1. AsO6SbSr (space group P-31m): GGA-PBEsol ΔEf -1.8 eV/atom
2. AlFeU (space group P-62m): r²SCAN (remark: doubtful) volume per atom 17 Å³/atom
3. Pt5SSe8Te (space group P3m1): rev-vdW-DF2 volume per atom 21 Å³/atom
4. BaSe2Mo2O11 (space group Cmc21), +1.5% biaxial strain in the (010) plane: GGA-PBEsol conduction-band effective mass 2.11 m_e
5. As2W (space group C2/m), +2.4% biaxial strain parallel to (100): TM reflectance (589 nm) 48.43 %, refractive index at 589 nm 4.415, imaginary part of the refractive index at 589 nm 2.219, refractive index at 193 nm 1.674, imaginary part of the refractive index at 193 nm 2.973
6. CoRu3Si5W (space group P4mm), -2.4% biaxial strain parallel to (001): r2SCAN+rVV10 volume per atom 12 Å³/atom
7. AgCu4 (space group I4/m): r²SCAN ΔEf 0.1 eV/atom
8. Se4V2Zn (space group C2/m), +1.5% biaxial strain parallel to (001): r²SCAN DOS within ~0.2 eV of EF 0.423 states/eV per atom, total energy per atom referenced to zero strain 3.653 meV/atom, half-trace of the in-plane stress tensor (compression negative) 2.081 GPa
9. O3SZn4 (space group I-42m): PET-OMat-S (machine-learned potential) volume per atom 14 Å³/atom
10. Mn3NbFe2 (space group P4/mmm): r2SCAN+SOC net magnetic moment μ 2.3 μB/atom
11. NiO4Sr2 (space group Fd-3m): SevenNet-l3i5 (machine-learned potential) (remark: without LO-TO splitting) top zone-centre optical mode 512 cm^-1
12. F5SbSn (space group P1), constrained to the GeSbF5 lattice: rev-vdW-DF2 mean nearest-neighbor separation 2.107 Å, ⟨d⟩ from the Sn site to its 3 NNs 2.232 Å
13. cinnabar CdTe: r²SCAN volume per atom 31 Å³/atom [observed: CdTe (F-43m): volume = 34.01 Å³/atom (diffraction)]
14. Al4Cu3Pt (space group Im-3m): r²SCAN DOS within ~0.2 eV of EF 0.191 states/eV per atom
15. Mg4Ni3In (space group P4/mmm): DFT-LDA DOS within ~0.2 eV of EF 0.456 states/eV per atom
16. C7H9NO2S (space group P1), at 2 GPa: r2SCAN+rVV10 volume per atom 8 Å³/atom [observed: C7H9NO2S (P1) at ambient pressure: volume = 10.14 Å³/atom (295 K, diffraction)]